First-principles data

Ge, +1.5% biaxial strain in the (001) plane, other dimensions held by Tersoff (force field) => energy relative to the unstrained structure 5.611 meV atom⁻¹, direction-averaged in-plane stress σ_ip (positive for tension) 2.563 GPa
orthorhombic InGaAlAs3 in Imm2 by MS2 => conduction-band effective mass 0.07 m₀
gamma-MoC by GGA-PBEsol => resistivity ρ at 300 K 7.7 μΩ·cm; vs experimental value: MoC (hexagonal): resistivity 50 μΩ cm
cubic TaRuSb in F-43m by GGA-PBEsol => V/N 19.1 Å³/atom
LiF, +2% biaxial strain in the (111) plane by GGA-PBEsol => V/N 8.3 Å³/atom; vs experimental value: unstrained LiF (Fm-3m): volume 8.17 Å³/atom (diffraction)
tetragonal Cs2HgO2 in I4/mmm by GGA-PBE => calculated minimum direct band gap 2.179 eV
Zn4S3Se in P-43m by PET-OMat-S (machine-learned potential) => directionally averaged lattice thermal conductivity κ_L at 300 K 17.36 W/(m·K), average κ_L at 300 K (isotopically pure) 18.51 W/(m·K)
cubic AuCuIn in F-43m by MS2 => calculated band gap 0.00 eV
tetragonal ordered Ta0.5Nb0.5P in P4/mmm by r²SCAN => volumetric mass density 8.637 g/cm³, average distance from each atom to its closest neighbor 2.525 Å, length of lattice vector a 3.571 Å, lattice constant c 5.064 Å, P-site bond length averaged over the 6 nearest neighbours 2.527 Å
TiWVC in P63mc by LDA => mean density of states in a window of roughly ±0.2 eV centred on E_F 1.064 states/eV per atom
cubic Li3Au in Fm-3m, +1.5% uniaxial strain along [001] by r²SCAN (remark: doubtful: the differences between the cells may be largely numerical noise or rounding) => product of resistivity and electron mean free path, averaged over directions 12.52 10⁻¹⁶ Ω m², basal-plane ρλ 12.46 10⁻¹⁶ Ω m², out-of-plane (c-axis) ρλ product 12.63 10⁻¹⁶ Ω m²
wurtzite BP in P63mc, +0.8% biaxial strain in the (11-20) plane by LDA => calculated minimum direct band gap 2.728 eV; vs experimental value: BP (F-43m): smallest direct gap 4.25 eV (film, photo- and electroreflectance)
hexagonal NiSe in P63/mmc by TPSS => mean density of states in a window of roughly ±0.2 eV centred on E_F 0.633 states/eV per atom, average band velocity magnitude at E_F 4.123 10⁵ m/s
calcite-type ScBO3, on the lattice of InBO3 by LDA => calculated band gap 4.07 eV
fluorite-type LaH2 in Fm-3m, -0.5% biaxial strain in the (001) plane by PET-MAD-S 1.6 (machine-learned potential) => V/N 15.1 Å³/atom; vs experimental value: unstrained LaH2 (Fm-3m): volume 15.09 Å³/atom (diffraction)
cubic CuAl3 in Pm-3m by PET-OMAD-S (machine-learned potential) => V/N 14.7 Å³/atom